Formula; Space group; System; experiment; Method; Remark; Highest-frequency Γ mode without LO–TO splitting [cm^-1]
GaSeF; P6₃mc; -; -; PET-MAD-S 1.6 (machine-learned potential); without LO-TO splitting; 325
TiSiSe; P4/nmm; -; -; PBEsol; without LO-TO splitting; 403
GaW₂C; P6₃/mmc; -; -; PET-OMAD-S (machine-learned potential); without LO-TO splitting; 647
AlNb₂TiC₂; P6₃/mmc; -; -; PBEsol; without LO-TO splitting; 670
Zr₄N; Pm3̄m; -; -; PET-OMat-S (machine-learned potential); without LO-TO splitting; 446
CdSb₂; P3̄m1; -; -; LDA; without LO-TO splitting; 134
Pt₄Ti₃Mg; R3̄m; -; -; EAM (force field); without LO-TO splitting; 327
Nb2Ni; I4/mcm; -; -; PET-OMat-S (machine-learned potential); without LO-TO splitting; 319
SnGe₆S₂Se₅; C2/m; -; -; PET-MAD-S 1.6 (machine-learned potential); without LO-TO splitting; 256
C₁₀H₆O₆; C2/c; at a pressure of 3 GPa; -; rVV10; without LO-TO splitting; 3256
SrLiSb; P63/mmc; -; -; WC; without LO-TO splitting; 388
AlAuNb₂; I4/mmm; -; -; PET-MAD-S 1.6 (machine-learned potential); without LO-TO splitting; 311
CuNiF₆; R3̄; -; -; MACE-MPA-0 (machine-learned potential); without LO-TO splitting; 441
NiSeTe; P213; -; -; PBEsol; without LO-TO splitting; 204
C₇H₁₀O₅; P2₁; at a pressure of 3 GPa; -; rVV10; without LO-TO splitting; 3132
ZnFe₆Ge; P4/mmm; -; -; MACE-MPA-0 (machine-learned potential); without LO-TO splitting; 245
Hg₃MgSe₃Te; Amm2; -; -; PET-OMat-S (machine-learned potential); without LO-TO splitting; 234
YAG (YAG); Ia3̄d; -; highest zone-centre phonon 857 cm⁻¹ (garnet, powder, 300 K, Raman spectroscopy); r2SCAN; without LO-TO splitting; 867
CuRbF₆; R3̄m; -; -; PET-MAD-S 1.6 (machine-learned potential); without LO-TO splitting; 671
C₆H₈N₂; P2₁/c; at a pressure of 1.5 GPa; -; rVV10; without LO-TO splitting; 3069
AgCrTa₂; P4/mmm; -; -; PBEsol; without LO-TO splitting; 261
ordered Ga₀.₅Al₀.₅Te; P6̄m2; -; -; PET-OMAD-S+D3(BJ) (machine-learned potential); without LO-TO splitting; 438
W₅Se₂; I4/mmm; -; -; GFN1-xTB (tight binding); "doubtful: it relaxed to a cell whose proportions differ from the given one's by over 8%; without LO-TO splitting"; 186
LaN₂; Fm3̄m; -; -; PET-OMat-S (machine-learned potential); without LO-TO splitting; 275